| formula | space group | experiment | functional | remark | result |
|---|---|---|---|---|---|
| HfAu9 | C2/m | - | r2SCAN meta-GGA | - | bulk elastic modulus 156 GPa |
| Sc2Hf3ZrC4N2 | Pmma, No. 51 | - | r2SCAN meta-GGA | - | average volume per atom 12.3 A^3/atom |
| Hf3Au2C2 | R-3m | - | r2SCAN meta-GGA | - | orientationally averaged coefficient of linear thermal expansion αL at 300 K from fully quasiharmonic r²SCAN calculations 8.7 10⁻⁶/K; r²SCAN fraction of the positive part of CTE(300 K) compensated by modes with γi < 0 0.00 % |
| CuNbO4 | P2/c, No. 13 | - | r2SCAN meta-GGA | - | average volume per atom 10.5 A^3/atom |
| SnSe2 | Pna2_1, No. 33 | SnSe2 (P-3m1): volume = 25.73 Å³/atom (diffraction) | r2SCAN meta-GGA | - | average volume per atom 32.2 A^3/atom |
| GaRh2O6 | P4_2/mnm, No. 136 | - | r2SCAN meta-GGA | - | theoretical Eg 0.00 eV |
| Mg5Ta3N8 | R-3m, No. 166 | - | r2SCAN meta-GGA | - | shear modulus 157 GPa; Young's modulus E 378 GPa |
| Li2Sn2TeSe2 | R-3m, No. 166 | - | r2SCAN+rVV10 | - | net spin moment 0.00 μB per atom |
| CaThB4C4 | P4/mnc | - | r2SCAN meta-GGA | - | net spin moment 0.00 μB per atom |
| sulvanite Cu3NbTe4 | P-43m | - | HSE06 hybrid DFT | - | theoretical Eg 1.57 eV |
| Al4SbAs3 | P-43m, No. 215 | - | DD-RSH-CAM with spin-orbit coupling | - | theoretical Eg 1.33 eV |
| KNd2CuS4 | Cmcm | - | r2SCAN meta-GGA | 4f moments left out | net spin moment 0.00 μB per atom |